Calculated properties

When YPtNi3Pd (No. 74) is calculated with SevenNet-0 (machine-learned potential) (remark: without LO-TO splitting), the ω_max(Γ) is 316 cm-1.
When Ag2ScSbSe4 (No. 67) is calculated with PET-MAD-S 1.6 (machine-learned potential) (remark: without LO-TO splitting), the ω_max(Γ) is 224 cm-1.
When TlLuTe2 (No. 194) is calculated with CAM-B3LYP+SOC (remark: without LO-TO splitting), the ω_max(Γ) is 160 cm-1.
We ran PBEsol on ThCr2Si2-type BaCu2S2 (-1.5% [110] uniaxial strain) (remark: without LO-TO splitting) and found that its ω_max(Γ) is 300 cm-1.
When BaRhCoSnSi (No. 44) is calculated with SevenNet-0 (machine-learned potential) (remark: without LO-TO splitting), the ω_max(Γ) is 367 cm-1.
We ran r2SCAN on Fe3GaCd2 (No. 123) (remark: without LO-TO splitting) and found that its ω_max(Γ) is 244 cm-1.
When C18H19I2FeN6O3S2 (No. 9) is calculated with r²SCAN+rVV10 (remark: without LO-TO splitting), the ω_max(Γ) is 3652 cm-1.
When NbNO5 (No. 129) is calculated with PBEsol (remark: without LO-TO splitting), the ω_max(Γ) is 1032 cm-1.
When Sn6Pb5Si5 (No. 156) is calculated with MACE-MPA-0 (machine-learned potential) (remark: without LO-TO splitting), the ω_max(Γ) is 350 cm-1.
We ran PET-OMAD-S (machine-learned potential) on SrAuSn2Ge (No. 107) (remark: without LO-TO splitting) and found that its ω_max(Γ) is 204 cm-1.
We ran PET-MAD-S 1.6 (machine-learned potential) on InSbCl6 (No. 12) (remark: without LO-TO splitting) and found that its ω_max(Γ) is 304 cm-1.
When Cd2SnS3 (Immm) is calculated with SevenNet-l3i5 (machine-learned potential) (remark: without LO-TO splitting), the ω_max(Γ) is 217 cm-1.
We ran PET-OMat-S (machine-learned potential) on CaAuBi (No. 129) (remark: without LO-TO splitting) and found that its ω_max(Γ) is 159 cm-1.
When Fe2Ni7 (No. 162) is calculated with EAM (force field) (remark: without LO-TO splitting), the ω_max(Γ) is 275 cm-1.
We ran MACE-MPA-0 (machine-learned potential) on Ti4ReCo (No. 65) (remark: without LO-TO splitting) and found that its ω_max(Γ) is 270 cm-1.
We ran MACE-MPA-0 (machine-learned potential) on Nb4Zn (Fmmm) (remark: without LO-TO splitting) and found that its ω_max(Γ) is 194 cm-1.
When HfZr2Pd4Ge2Si2 (No. 71) is calculated with PBEsol (remark: without LO-TO splitting), the ω_max(Γ) is 376 cm-1.
When Mg2Si (Fm-3m) (+0.8% uniaxial strain along [111]) is calculated with PET-MAD-S 1.6 (machine-learned potential) (remark: without LO-TO splitting), the ω_max(Γ) is 284 cm-1. In the lab, unstrained Mg2Si (Fm-3m) shows a highest zone-centre phonon of 267 cm⁻¹ (at 300 K).
We ran PET-OMat-S (machine-learned potential) on BaMn2Pb2 (No. 139) (remark: without LO-TO splitting) and found that its ω_max(Γ) is 169 cm-1.
We ran PET-OMAD-S (machine-learned potential) on Sc8AsP3Te4 (No. 166) (remark: without LO-TO splitting) and found that its ω_max(Γ) is 339 cm-1.
We ran PET-OMat-S (machine-learned potential) on Nb4MnRu (Pmmn) (remark: without LO-TO splitting) and found that its ω_max(Γ) is 273 cm-1.
We ran PBEsol on IrCo6Ag5 (No. 65) (remark: without LO-TO splitting) and found that its ω_max(Γ) is 245 cm-1.
When BaSrCa2Zn4Ge4 (No. 12) is calculated with PET-MAD-S 1.6 (machine-learned potential) (remark: without LO-TO splitting), the ω_max(Γ) is 221 cm-1.
When Fe5CoNi (No. 8) is calculated with MEAM (force field) (remark: without LO-TO splitting), the ω_max(Γ) is 292 cm-1.